Computed values

| Compound | Space group | System | Functional | Volume [Å³ per atom] | expt. |
|---|---|---|---|---|---|
| Ba2 La1 O6 Ta1 | C2/m | - | MACE-MPA-0 (machine-learned potential) | 16.6 | - |
| BiSbSe2Te | R3m | +0.75% biaxial strain in the (0001) plane | PBE+D3(BJ) | 29.1 | - |
| MgCuZn4O6 | P3m1 | +1.5% biaxial strain in the (0001) plane | DFT-PBE | 12.4 | - |
| As1 Cd2 H1 | P4/mmm | - | DFT-PBEsol | 17.8 | - |
| Al2 Ga1 In1 P4 | P3m1 | ordered P3m1 structure with 40% unlike-atom pairs | DFT-PBEsol | 21.5 | - |
| MgAl2SnO6 | P-3m1 | -3% biaxial strain in the (0001) plane | vdW-DF2 | 11.8 | - |
| Ga1 Ge1 Ta3 V3 | R3 | biaxially strained by +1.5% in the (10-10) plane | DFT-PBEsol | 15.2 | - |
| Pb4CGe3 | Amm2 | - | MACE-MPA-0 (machine-learned potential) | 28.4 | - |
| Nb1 O8 Ti3 | C2/m | biaxially strained by -1.2% in the (100) plane | DFT-r2SCAN | 10.7 | - |
| In1 N1 | F-43m | - | DFT-PBEsol | 15.4 | In1 N1 (P63mc): volume = 15.39 Å³/atom (diffraction) |
| Ca3MgF8 | Cmmm | -3% biaxial strain in the (010) plane | DFT-PBE | 12.5 | - |
| Bi1 C2 Ga1 Sc6 | P4/mmm | under uniaxial strain of +3% in the [001] direction | PET-MAD-S 1.6 (machine-learned potential) | 18.7 | - |
| ferroelectric LiNbO$_{3}$ | - | - | SCAN | 10.7 | volume = 10.62 Å³/atom (293 K, diffraction) |
| In1 Li1 O1 | P4/mmm | biaxially strained by +1.5% in the (001) plane | MACE-MPA-0 (machine-learned potential) | 14.0 | - |
| Ga1 N2 Y1 | P3m1 | biaxially strained by +2.4% in the (0001) plane | PET-OMat-S (machine-learned potential) | 15.4 | - |
| Ag1 Al1 S1 Se1 | I2$_{1}$2$_{1}$2$_{1}$ | biaxially strained by -1% in the (001) plane | DFT-PBEsol | 22.2 | - |
| O2 Ti1 | P4$_{2}$/nmc | - | DFT (LDA) | 9.3 | O2 Ti1 (P42/mnm): volume = 10.41 Å³/atom (diffraction) |
| Ba1 Ca1 Hf2 O6 | P4/mmm | under 3 GPa | CHGNet 0.3.0 (machine-learned potential) | 14.1 | - |
| ordered CdS$_{0.5}$Se$_{0.5}$ | P3m1 | - | DFT-r2SCAN | 27.2 | - |
| Ni1 Si2 Ti1 | P4/mmm | biaxially strained by -3% in the (001) plane | PET-OMat-S (machine-learned potential) | 12.4 | - |
| ordered ZnS$_{0.4}$Se$_{0.6}$ | I-4m2 | - | Stillinger-Weber (force field) | 21.7 | - |
| B1 In5 P6 | Cm | - | DFT-r2SCAN | 22.8 | - |
| Co2 F1 Ga1 O3 | Pnma | - | PBE+U | 11.9 | - |
| CuPt-ordered Ga$_{0.5}$Al$_{0.5}$As | - | under uniaxial strain of -3% in the [1-100] direction | DFT-PBE | 23.4 | - |